compound & symmetry & case & theory & result & experiment \\
\hline
chalcopyrite silver aluminium telluride & - & lithium incorporated on the silver sublattice ($\mathrm{Li_{Ag}}$), 1 in 8 & DD-r²SCANH & computed max. energy gap near E$_F$ 2.523 eV; computed E$_{LUMO}$ − E$_{HOMO}$ 2.523 eV & undoped AgAlTe2 (I-42d): band gap = 2.3 eV \\
C15 TiCo2 & Fd-3m & Au substituting for Co, 1 in 16 & vdW-DF2 & DOS within ~0.4 eV of E$_F$ 1.415 states/eV per atom; electron spin polarization in an energy window around E$_F$ -0.46 %; largest atomic spin magnetic moment 0.014 Bohr magnetons & - \\
ordered Sr$_2$AlGeAs$_{0.5}$P$_{0.5}$ & No. 6 & - & PBEsol & formation energy -0.7 eV atom⁻¹ & - \\
CsSnS$_3$ & - & (110)-oriented film, about 7 Å thick & HSE06 & EA 2.7 eV & - \\
BaZnSeS & No. 10 & - & PBEsol & formation energy -1.3 eV atom⁻¹ & - \\
ordered In$_{0.125}$Ga$_{0.375}$Al$_{0.5}$P & No. 160 & zinc incorporated on the aluminum sublattice ($\mathrm{Zn_{Al}}$) (site 2 of 4), 1 in 12 & r2SCAN & length of lattice vector a 3.901 Å; lattice constant c 76.55 Å; average bond length at the dopant site (4 nearest neighbors) 2.369 Å; change in average atomic volume -0.173 % & - \\
Mo2C & P-31m & (10-10) surface, 18.0 Å film & r2SCAN & computed band gap 0.0 eV & bulk Mo2C (hexagonal, L'3 type, P63/mmc): band gap = 0 eV (a metal, no gap) \\
La$_2$ZnPtO$_6$ & No. 12 & gallium incorporated on the zinc sublattice ($\mathrm{Ga_{Zn}}$), 1 in 4 & r²SCAN+D3(BJ)-ATM & substitutional energy 0.1 eV & - \\
MgGaAlO4 & C2/m & Ge substituting for Ga, 1 in 6 & r2SCAN & substitutional energy 3.3 eV & - \\
NbSe2IBr & P-1 & sheet, 1 layer & r²SCAN+D3(BJ) & ionization potential (IP) 5.4 eV & - \\
MnCrAl$_2$B$_2$ & No. 12 & - & HSE06 & mean atomic volume 11 Å^3/atom & - \\
V$_2$Si$_2$O$_7$ & No. 227 & chlorine incorporated on the oxygen sublattice ($\mathrm{Cl_{O}}$) (next to 2 Si), 1 in 28 & HSE06 & computed max. energy gap near E$_F$ 1.652 eV; computed E$_{LUMO}$ − E$_{HOMO}$ 0.237 eV; M$_{tot}$ per cell 17 Bohr magnetons; largest atomic spin magnetic moment 2.010 Bohr magnetons & - \\